We ran DFT-r2SCAN on Co3Cu4 (I4mm) and found that its volume is 11.3 Å³ per atom. We ran DFT-PBEsol on NaIBr₃ (P1̄, no. 2) and found that its formation energy is -0.84 eV per atom. We ran DFT-HSE06 on the As(O) defect (3-fold site) in fergusonite YTaO₄ (C2/c, no. 15) (1 in 16) and found that its theoretical widest gap near the Fermi level is 1.496 eV, its theoretical gap between filled and empty levels is 1.496 eV and its net spin moment of the cell is 1 μB. As measured, undoped YTaO4 (C2/c) has a band gap of 5.0 eV (transmittance). We ran PET-OMat-S (machine-learned potential) on Sc₂Pd (Fd3̄m, no. 227) and found that its formation energy is -0.65 eV per atom. We ran DFT-PBEsol on Mo substituting for Ti (13-fold site) in ZrTi4Ir (C2/m) (1 in 24) and found that its density of states within about 0.4 eV of the Fermi level is 1.177 states/eV per atom. When Si substituting for Bi in Na3Bi (P-3c1) (1 in 6) is calculated with DFT-PBEsol, the substitution energy is 2.38 eV. We ran DFT-HSE06 on Li₂HgBr₄ (I4̄, no. 82) and found that its bulk modulus is 11 GPa. We ran DFT-HSE06 on a (112̄0)-cut slab of InAl₂NAs₂ (about 8 Å thick (on the ordered crystal's own axes), with P for the outermost As) and found that its electron affinity is 4.18 eV. We ran DFT-PBEsol on a (100)-cut slab of Y₂Zn₂Al (about 10 Å thick (on the ordered crystal's own axes), with Gd for the outermost Y) and found that its magnetic moment is 1.02 μB per atom. We ran DFT-r2SCAN on the As(Pt) defect in L12 PtNi₃ (Pm3̄m, no. 221) (1 in 8) (remark: doubtful) and found that its substitution energy is -0.10 eV. We ran DFT-PBEsol on PdGeSe₃ (C2/m, no. 12) and found that its theoretical widest gap near the Fermi level is 0.639 eV and its theoretical gap between filled and empty levels is 0.639 eV. When the Cd(Hg) defect (site 3 of 4) in Hg₆SeTe₅ (P2, no. 3) (1 in 12) is calculated with LC-ωPBE, the theoretical widest gap near the Fermi level is 5.661 eV and the theoretical gap between filled and empty levels is 5.661 eV. When a neutral Co-on-Pt antisite (site 4 of 4) in CoPt4Ni3Si8 (Pm) (32-atom cell, from the pure elements) is calculated with r2SCAN+rVV10 (remark: doubtful: it includes the strain energy of another functional's geometry), the formation energy is 0.53 eV. When the (101̄0) NbMn₂ Laves phase surface (12.4 Å film) is calculated with DFT-HSE06, the work function is 4.19 eV. We ran SevenNet-l3i5 (machine-learned potential) on Ni substituting for Cu in Co2AgCu (I4/mmm) (1 in 9) and found that its substitution energy is -0.19 eV. When the (010) GeSi₃C₃Sn surface (Amm2, no. 38) (17.2 Å film) is calculated with r2SCAN+SOC, the work function is 4.95 eV.